| Crystal | Symmetry | Case | Method | Remark | Result | experiment |
|---|---|---|---|---|---|---|
| Ca2NCl | P-3m1 | - | GLLB-SC | - | calculated smallest valence-to-conduction band gap at the same k-point 4.699 eV | - |
| In5GaAs2P4 | P1 | under uniaxial strain of -1% in the [010] direction | PBEsol | - | lattice constant a 6.812 Å; cell length b 7.102 Å; c 7.177 Å; density ρ 5.045 g/cc; nearest-neighbor distance averaged over all atoms 2.477 Å; shortest P–X distance (X in the first shell) 2.364 Å | - |
| Pt7Ag | Fm-3m | - | PBEsol | - | volume per atom 15.1 Å³/atom | - |
| hexagonal titanium diboride | - | - | PET-OMat-S (machine-learned potential) | - | volume per atom 8.6 Å³/atom | volume 8.55 Å³/atom (diffraction) |
| Mg4Zn3O7 | R3m | -0.5% equibiaxial strain in (0001) | PBEsol | - | (0001) out-of-plane strain 0.293 % | - |
| TaWCo6 | P4/mmm | - | PET-OMat-S (machine-learned potential) | - | Hill shear modulus 128.8 GPa; VRH Young's modulus 326.4 GPa; C11 347.0 GPa; C12 178.0 GPa; C13 176.3 GPa; C33 346.5 GPa | - |
| bcc lithium metal | - | - | PBEsol | - | volume per atom 20.1 Å³/atom | volume 21.05 Å³/atom (20 K, diffraction) |
| ordered In1.5Ga0.5O3 | R-3 | R-3-type order, 50% pairs of dissimilar atoms | SevenNet-0+D3(BJ) (machine-learned potential) | - | volume per atom 12.2 Å³/atom | - |
| Al2NP | P3m1 | - | PET-OMat-S (machine-learned potential) | - | K_0 112 GPa | - |
| In5GaSb6 | P3m1 | - | PET-OMat-S (machine-learned potential) | - | softest optical mode frequency at q = 0 (negative if unstable) 22.09 cm^-1 | - |
| SrAl2TiO6 | P4/mmm | - | MACE-MPA-0 (machine-learned potential) | without LO-TO splitting | highest-frequency Γ mode without LO–TO splitting 875 cm^-1 | - |
| GeSi5C5Sn | R3 | -1% equibiaxial strain in (0001) | PBE | - | (0001) out-of-plane strain 0.205 % | - |